Mn₂Au₃ in I4/mmm, tetragonal was studied in rSCAN, where its total magnetic moment per atom equals 1.72 μB/atom.

Co₃Ni₃Cu in Cm, monoclinic was studied in DFT (PBEsol), where its total magnetic moment per atom equals 0.96 μB/atom.

Within DFT (PBEsol), Pt₄NiCu₅ in P4/mmm, tetragonal is found to have a total magnetic moment per atom of 0.04 μB/atom.

Within WC, Ir2Co3Ag in P3m1 is found to have a total magnetic moment per atom of 0.92 μB/atom.

As measured, SnFe3 (P63/mmc) has a net moment of 1.7 μB/atom (at 2 K, by SQUID magnetometry, on a single crystal). Within HSE06 hybrid DFT, SnFe3 in Pm-3m is found to have a total magnetic moment per atom of 2.14 μB/atom.

CaMnF₆ in R3̄, rhombohedral was studied in DFT (PBEsol), where its total magnetic moment per atom equals 0.38 μB/atom.

MnRhAgSn in F4̄3m, cubic was studied in DFT (PBEsol), where its total magnetic moment per atom equals 0.99 μB/atom.

Within DFT (PBEsol), CePtNi₃Pd in Imma, orthorhombic is found to have a total magnetic moment per atom of 0.05 μB/atom.